DFT results

With PBEsol, we obtain for a nanosheet of lead selenide a cell length a of 4.324 Å, a ⟨d_NN⟩ of 2.790 Å and a vertical distance between the top and bottom atoms of 2.836 Å.
With PBE, we obtain for Pb2FeNbO6 (P4/mmm) (remark: not the ground state) a cell length a of 3.988 Å, a c lattice constant of 8.203 Å, a ρ of 8.391 g/cm^3, a ⟨d_NN⟩ of 2.131 Å, a shortest Fe–neighbor distance in the first coordination shell of 1.994 Å and a largest Fe–ligand distance in the first coordination shell of 2.110 Å. Experimentally, PbNb0.5Fe0.5O3 (alloy, rhombohedral perovskite, R3m) has a density of 8.47 g/cm³ (ceramic, 298 K, X-ray density, X-ray diffraction).
Calculations on MoNbCN (R3m) (at 9 GPa) with PBE yield a cell length a of 3.110 Å, a c lattice constant of 15.13 Å, a ρ of 8.447 g/cm^3, a ⟨d_NN⟩ of 2.130 Å, a shortest Nb–neighbor distance in the first coordination shell of 2.175 Å and a largest Nb–ligand distance in the first coordination shell of 2.196 Å.
With r2SCAN, we obtain for BaFe₂P₂O₈ (P-1) (+2.4% axial strain in the [010] direction) a cell length a of 4.794 Å, a b lattice parameter of 4.913 Å, a c lattice constant of 8.353 Å, a ρ of 4.575 g/cm^3, a ⟨d_NN⟩ of 1.717 Å and a shortest Ba–neighbor distance in the first coordination shell of 2.826 Å.
Calculations on SrCo₂ZrO₆ (P4/mmm) (P = 6 GPa) with PBEsol yield a cell length a of 3.617 Å, a c lattice constant of 7.460 Å, a ρ of 6.681 g/cm^3, a ⟨d_NN⟩ of 1.970 Å, a shortest O–neighbor distance in the first coordination shell of 1.840 Å and a largest O–ligand distance in the first coordination shell of 1.868 Å.
With r2SCAN, we obtain for ordered TiGe₀.₅Si₁.₅ (P2/c) a cell length a of 4.837 Å, a b lattice parameter of 8.326 Å, a c lattice constant of 4.932 Å, a ρ of 4.842 g/cm^3, a ⟨d_NN⟩ of 2.554 Å and a conventional-cell β of 119.3 °.
With PBE+D3(BJ), we obtain for ordered MoS₁.₅Se₀.₅ (Pmm2) (+2.4% biaxial strain parallel to (010)) a cell length a of 3.256 Å, a b lattice parameter of 12.17 Å, a c lattice constant of 5.636 Å, a ρ of 5.460 g/cm^3, a ⟨d_NN⟩ of 2.435 Å and a shortest Mo–neighbor distance in the first coordination shell of 2.404 Å.
With PBE, we obtain for GaB₅P₆ (Cm) (+1.5% biaxial strain parallel to (001)) a cell length a of 17.60 Å, a b lattice parameter of 3.339 Å, a c lattice constant of 5.482 Å, a ρ of 3.193 g/cm^3, a ⟨d_NN⟩ of 2.014 Å and a shortest P–neighbor distance in the first coordination shell of 1.943 Å.
With PBEsol, we obtain for PdNi₃Si₄ (Pm) (-3% biaxial strain parallel to (001)) a cell length a of 5.091 Å, a b lattice parameter of 3.250 Å, a c lattice constant of 5.878 Å, a ρ of 6.742 g/cm^3, a ⟨d_NN⟩ of 2.282 Å and a shortest Ni–neighbor distance in the first coordination shell of 2.214 Å.
Calculations on Pb₃CdSn₂Te₆ (Amm2) (-1% biaxial strain parallel to (100)) with PBE yield a cell length a of 6.462 Å, a b lattice parameter of 6.392 Å, a c lattice constant of 19.07 Å, a ρ of 7.323 g/cm^3, a ⟨d_NN⟩ of 3.119 Å and a shortest Te–neighbor distance in the first coordination shell of 3.018 Å.
Calculations on LiMg₆GaO₈ (P4/mmm) (+2% axial strain in the [110] direction) with PBE yield a cell length a of 4.275 Å, a c lattice constant of 8.432 Å, a ρ of 3.777 g/cm^3, a ⟨d_NN⟩ of 2.039 Å, a shortest O–neighbor distance in the first coordination shell of 1.916 Å and a largest O–ligand distance in the first coordination shell of 2.300 Å.
With rev-vdW-DF2, we obtain for NiZnN2Cl2 (Amm2) a cell length a of 3.415 Å, a b lattice parameter of 3.294 Å, a c lattice constant of 16.21 Å, a ρ of 4.062 g/cm^3 and a ⟨d_NN⟩ of 1.994 Å.
Calculations on GeSb₂Se₂Te₂ (R-3m) (+3% biaxial strain parallel to (0001)) with r2SCAN yield a cell length a of 4.279 Å, a c lattice constant of 37.12 Å, a ρ of 6.173 g/cm^3, a ⟨d_NN⟩ of 2.940 Å, a shortest Ge–neighbor distance in the first coordination shell of 2.857 Å and a largest Ge–ligand distance in the first coordination shell of 2.857 Å.
With PBE, we obtain for Pb2NbZrO6 (P4/mmm) (-1% biaxial strain in the (001) plane) a cell length a of 4.095 Å, a c lattice constant of 8.340 Å, a ρ of 8.248 g/cm^3, a ⟨d_NN⟩ of 2.213 Å, a shortest Pb–neighbor distance in the first coordination shell of 2.896 Å and a largest Pb–ligand distance in the first coordination shell of 2.929 Å.
Calculations on Mg₄CdZnO₆ (P2/m) (P = 8 GPa) with PBEsol yield a cell length a of 5.204 Å, a b lattice parameter of 2.997 Å, a c lattice constant of 7.400 Å, a ρ of 5.339 g/cm^3, a ⟨d_NN⟩ of 2.085 Å and a shortest Zn–neighbor distance in the first coordination shell of 2.152 Å.
Calculations on rhombohedral BaTiO3 (R3m) (+1.6% uniaxial strain along [0001]) with PBEsol yield a cell length a of 5.648 Å, a c lattice constant of 7.067 Å, a ρ of 5.950 g/cm^3, a ⟨d_NN⟩ of 2.056 Å, a shortest O–neighbor distance in the first coordination shell of 1.874 Å and a largest O–ligand distance in the first coordination shell of 1.874 Å. In experiments on unstrained BaTiO3 (R3m), a = 5.655, c = 6.955 Å (diffraction). In experiments on unstrained BaTiO3 (tetragonal, P4mm), the density is 6.08 g/cm³ (293 K).
With PBEsol, we obtain for ordered Ge₀.₅Si₅.₅C (R3m) (-1.2% biaxial strain parallel to (0001)) a cell length a of 3.588 Å, a c lattice constant of 63.93 Å, a ρ of 2.835 g/cm^3, a ⟨d_NN⟩ of 2.153 Å, a shortest Ge–neighbor distance in the first coordination shell of 2.298 Å and a largest Ge–ligand distance in the first coordination shell of 2.376 Å.
Calculations on BiSbTe3 (Cm) (at 2 GPa) with PBE+D3(BJ) yield a cell length a of 15.16 Å, a b lattice parameter of 4.227 Å, a c lattice constant of 9.408 Å, a ρ of 7.872 g/cm^3, a ⟨d_NN⟩ of 2.940 Å and a shortest Sb–neighbor distance in the first coordination shell of 2.876 Å.
With rev-vdW-DF2, we obtain for h-BN (P63/mmc) a cell length a of 2.510 Å, a c lattice constant of 6.548 Å, a ρ of 2.307 g/cm^3, a ⟨d_NN⟩ of 1.449 Å and a shortest interatomic distance involving B of 1.449 Å. As measured, BN (P63/mmc) has a = 2.504, c = 6.661 Å (hexagonal (h-BN)) and a density of 2.27 g/cm³ (h-BN).
Calculations on SrNbSbS₆ (P312) (+1.5% axial strain in the [0001] direction) with LDA yield a cell length a of 6.387 Å, a c lattice constant of 6.184 Å, a ρ of 3.760 g/cm^3, a ⟨d_NN⟩ of 2.487 Å, a shortest S–neighbor distance in the first coordination shell of 2.418 Å and a largest S–ligand distance in the first coordination shell of 2.494 Å.
Calculations on YScNb₂O₈ (P1) (-1% axial strain in the [010] direction) with PBE yield a cell length a of 5.162 Å, a b lattice parameter of 5.099 Å, a c lattice constant of 5.384 Å, a ρ of 5.301 g/cm^3, a ⟨d_NN⟩ of 2.014 Å and a shortest Y–neighbor distance in the first coordination shell of 2.194 Å.
Calculations on Eu₅Sn₂P₆ (Pbam) with PBE+U yield a cell length a of 12.14 Å, a b lattice parameter of 13.73 Å and a c lattice constant of 4.135 Å.
Calculations on Ge₅C₃ (P-43m) with PBEsol yield a cell length a of 4.854 Å, a ρ of 5.795 g/cm^3 and a ⟨d_NN⟩ of 2.080 Å.
With PBEsol, we obtain for Si₂VMo₂N₅ (R3m) (+1.5% axial strain in the [0001] direction) a cell length a of 2.749 Å, a c lattice constant of 40.45 Å, a ρ of 6.945 g/cm^3, a ⟨d_NN⟩ of 1.981 Å, a shortest V–neighbor distance in the first coordination shell of 2.067 Å and a largest V–ligand distance in the first coordination shell of 2.244 Å.